Calculated properties

Calculations on the (010) surface of Mg2GaPN4 (Pc) (atoms: as cut, against: CdTe) with band alignment in G0W0 (on r2SCAN's bands) yield a quasiparticle ionisation energy (IE) from G_0W_0 of 6.53 eV, an E_vac − E_CBM (G_0W_0) of 1.05 eV, an E_CBM − E_CBM(CdTe) at the G₀W₀ level of 3.44 eV, an Ev(CdTe) − Ev at the G0W0 level of 0.24 eV and a G0W0 barrier min(Φe, Φh) for injection from CdTe of 0.24 eV.
With band alignment in G0W0 (on r2SCAN's bands), we obtain for the (110) surface of Sr4Bi2O (I4mm) (remark: a learned potential puts a cut that couldn't be used 0.15 J/m² lower) a quasiparticle ionisation energy (IE) from G_0W_0 of 3.21 eV and an E_vac − E_CBM (G_0W_0) of 1.29 eV.
Calculations on the (10-10) surface of wurtzite GaN (P63mc) with G0W0@r2SCAN, with the vacuum from r2SCAN yield a quasiparticle ionisation energy (IE) from G_0W_0 of 6.97 eV and an E_vac − E_CBM (G_0W_0) of 3.47 eV. Experimentally, it has an electron affinity of 4.06 eV ((10-10) face, scanning tunnelling spectroscopy in vacuum). Experimentally, GaN (P63mc) has an ionisation energy of 7.5 eV (p-type; sum of electron affinity and band gap).
Calculations on the (110) surface of zinc-blende GaAs (F-43m) with G0W0@r2SCAN, with the vacuum from r2SCAN yield a quasiparticle ionisation energy (IE) from G_0W_0 of 5.72 eV and an E_vac − E_CBM (G_0W_0) of 4.25 eV. Experiment gives it an ionisation energy of 5.47 eV ((110) face) and an electron affinity of 4.07 eV (single crystal, (110) face, photoelectric threshold minus gap).
With band alignment in G0W0 (on r2SCAN's bands), we obtain for a (0001) slab of InGeTe3 (P-31m) a quasiparticle ionisation energy (IE) from G_0W_0 of 6.05 eV and a G0W0 electron affinity of the most stable surface of 4.90 eV.
With band alignment in G0W0 (on r2SCAN's bands), we obtain for a (11-1) slab of HgCdO2 (C2/m) a quasiparticle ionisation energy (IE) from G_0W_0 of 6.26 eV.
With band alignment in G0W0 (on r2SCAN's bands), we obtain for a (110) slab of Cd2Sb3Br (C2/c) a quasiparticle ionisation energy (IE) from G_0W_0 of 5.56 eV and a G0W0 electron affinity of the most stable surface of 4.12 eV.
With G0W0@r2SCAN, with the vacuum from r2SCAN, we obtain for a (100) slab of cubic calcium metatantalate (remark: the crystal distorts in a learned potential) a quasiparticle ionisation energy (IE) from G_0W_0 of 8.04 eV and an E_vac − E_CBM (G_0W_0) of 3.69 eV.
With band alignment in G0W0 (on r2SCAN's bands), we obtain for the (110) surface of LiZn2GaSe4 (I-42m) (remark: from the mean of two faces 0.5 eV apart) a quasiparticle ionisation energy (IE) from G_0W_0 of 7.10 eV and a G0W0 electron affinity of the most stable surface of 3.86 eV.
Calculations on the (11-20) surface of K2Mg(CO3)2 (R-3m) with band alignment in G0W0 (on r2SCAN's bands) yield a quasiparticle ionisation energy (IE) from G_0W_0 of 8.12 eV and an E_vac − E_CBM (G_0W_0) of -0.17 eV.
With band alignment in G0W0 (on r2SCAN's bands), we obtain for the (0001) surface of Ge2As2Te5 (P-3m1) a quasiparticle ionisation energy (IE) from G_0W_0 of 5.04 eV and a G0W0 electron affinity of the most stable surface of 4.62 eV.
Calculations on a (110) slab of NaSrSnNbO6 (F-43m) with band alignment in G0W0 (on r2SCAN's bands) yield a quasiparticle ionisation energy (IE) from G_0W_0 of 8.05 eV and a G0W0 electron affinity of the most stable surface of 2.49 eV.
With band alignment in G0W0 (on r2SCAN's bands), we obtain for the (001) surface of HgC4N2H14Cl4 (P21/c) a quasiparticle ionisation energy (IE) from G_0W_0 of 8.10 eV and a G0W0 electron affinity of the most stable surface of 3.65 eV.
Calculations on the (31-1) surface of RbInO (C2/m) with band alignment in G0W0 (on r2SCAN's bands) (remark: about 0.3 eV more on a face of like energy) yield a quasiparticle ionisation energy (IE) from G_0W_0 of 3.65 eV and an E_vac − E_CBM (G_0W_0) of 1.78 eV.
Calculations on the (110) surface of Be2PbSiP4 (I-4) with band alignment in G0W0 (on r2SCAN's bands) (remark: from the mean of two faces 0.4 eV apart) yield a quasiparticle ionisation energy (IE) from G_0W_0 of 6.02 eV and an E_vac − E_CBM (G_0W_0) of 5.22 eV.
With band alignment in G0W0 (on r2SCAN's bands), we obtain for a (001) slab of Nd5As2O10Cl (C2/m) (remark: 4f levels left out) a quasiparticle ionisation energy (IE) from G_0W_0 of 6.94 eV and a G0W0 electron affinity of the most stable surface of 1.59 eV.
Calculations on a (010) slab of InGa2P3 (Cc) with band alignment in G0W0 (on r2SCAN's bands) yield a quasiparticle ionisation energy (IE) from G_0W_0 of 6.03 eV and a G0W0 electron affinity of the most stable surface of 3.73 eV.
Calculations on a (130) slab of BiMg2O2(AsO4) (Cmcm) with band alignment in G0W0 (on r2SCAN's bands) (remark: about 0.6 eV more on a face of like energy) yield a quasiparticle ionisation energy (IE) from G_0W_0 of 8.35 eV, an E_vac − E_CBM (G_0W_0) of 2.52 eV and a G0W0 valence band offset (hole barrier) from GaAs at the most stable surface of 2.62 eV.
With band alignment in G0W0 (on r2SCAN's bands), we obtain for the (010) surface of Ca3Al3N5 (P-1) a quasiparticle ionisation energy (IE) from G_0W_0 of 5.26 eV and an E_vac − E_CBM (G_0W_0) of 0.91 eV.
Calculations on a (105) slab of Mg5Se4S (Immm) with band alignment in G0W0 (on r2SCAN's bands) yield a quasiparticle ionisation energy (IE) from G_0W_0 of 6.28 eV and a G0W0 electron affinity of the most stable surface of 2.66 eV.
Calculations on the (100) surface of BaSrTi2O6 (Fm-3m) with G0W0@r2SCAN, with the vacuum from r2SCAN (remark: from the mean of two faces 3.5 eV apart; the crystal distorts in a learned potential) yield a quasiparticle ionisation energy (IE) from G_0W_0 of 5.83 eV and an E_vac − E_CBM (G_0W_0) of 2.41 eV.
With G0W0@r2SCAN, with the vacuum from r2SCAN, we obtain for a (100) slab of Sr2GaO3Br (P4/nmm) (atoms: as cut) a quasiparticle ionisation energy (IE) from G_0W_0 of 5.99 eV and an E_vac − E_CBM (G_0W_0) of 1.44 eV.
With band alignment in G0W0 (on r2SCAN's bands), we obtain for the (110) surface of zinc-blende InP (F-43m) a quasiparticle ionisation energy (IE) from G_0W_0 of 5.98 eV and an E_vac − E_CBM (G_0W_0) of 4.54 eV. In experiments on it, the ionisation energy is 5.69 eV ((110) face, photothreshold) and the electron affinity is 4.4 eV ((110) face, derived from the photoelectric threshold).
With band alignment in G0W0 (on r2SCAN's bands), we obtain for a (10-10) slab of Sm3TaO4Br6 (P6_3/m) (remark: 4f levels left out) a quasiparticle ionisation energy (IE) from G_0W_0 of 9.21 eV and a G0W0 electron affinity of the most stable surface of 4.23 eV.